Simulation summary

formula & symmetry & method & cell volume per atom [Å³ per atom] & experimental value \\
\hline
BiPS₄ & P1̄, No. 2 & r2SCAN+D4 & 24.7 & BiPS4 (Ibca): volume = 24.13 Å³/atom (diffraction) \\
NiPtS₂ & Pmmm, No. 47 & r2SCAN & 17.1 & - \\
Nb2VSnH & Ama2 & r2SCAN & 14.5 & - \\
marcasite-type RuSb2 & Pnnm & r2SCAN & 21.5 & volume = 21.05 Å³/atom (diffraction) \\
Ba₄S₅Tl & I4/m, No. 87 & r2SCAN & 31.9 & - \\
BiRhO3 & R3m & r2SCAN & 13.1 & - \\
Be₃Pd₂Sc & P6/mmm, No. 191 & PBEsol & 12.9 & - \\
As₂Cs₂O₆Zr & P3̄m1, No. 164 & r2SCAN & 18.7 & - \\
CuLaMgSb₂ & P3m1, No. 156 & r2SCAN & 27.0 & - \\
GaLiMg & P3m1, No. 156 & PBEsol & 17.4 & - \\
KNaB10C2 & I4mm & r2SCAN & 9.8 & - \\
CeO₄Ti & P4/nbm, No. 125 & r2SCAN+rVV10 & 12.0 & - \\
CuLi₂PSi & Amm2, No. 38 & PBE & 14.2 & - \\
KO₄Re & P2₁/m, No. 11 & r2SCAN & 17.8 & KO4Re (I41): volume = 16.84 Å³/atom (diffraction) \\
FMg₂N & Pmma, No. 51 & r2SCAN & 12.2 & FMg2N (I41/amd): volume = 11.00 Å³/atom (diffraction) \\
Cs₂O₃Te & P321, No. 150 & r2SCAN & 26.6 & - \\
PPdZr₄ & P4/mcc, No. 124 & r2SCAN & 19.4 & - \\
Be2C & Fm-3m & r2SCAN & 6.7 & volume = 6.77 Å³/atom (diffraction) \\
O₄SbTa & C2/c, No. 15 & r2SCAN+D4 & 13.5 & O4SbTa (Pnna): volume = 13.37 Å³/atom (diffraction) \\
O₆Sr₂WZn & Fm3̄m, No. 225 & r2SCAN+rVV10 & 12.4 & volume = 12.59 Å³/atom (diffraction) \\
BaN₂ & Immm, No. 71 & r2SCAN & 20.1 & BaN2 (C2/c): volume = 18.37 Å³/atom (295 K, diffraction) \\
Br₂Cu₂La₂Na & P6̄m2, No. 187 & r2SCAN & 26.6 & - \\
Al₇Si & Fm3̄m, No. 225 & r2SCAN & 15.6 & - \\
BiLi₂Rh & F4̄3m, No. 216 & PBEsol & 16.0 & - \\
AlIn₃Se₆ & Pm, No. 6 & r2SCAN+rVV10 & 26.4 & - \\
NScZr & I4₁md, No. 109 & r2SCAN & 16.2 & - \\
BiSeTe₂ & Cmcm, No. 63 & r2SCAN+rVV10 & 29.1 & - \\
La₃Th & Pmmm, No. 47 & r2SCAN & 35.5 & - \\
SrIn & Pm-3m & PBEsol & 32.0 & - \\
F₄GeSr & P4/nmm, No. 129 & r2SCAN+rVV10 & 14.1 & - \\
InS₂Ta & P6₃/mmc, No. 194 & r2SCAN+rVV10 & 20.1 & - \\
NaSc(SO4)2 & C2/m & r2SCAN+rVV10 & 12.7 & - \\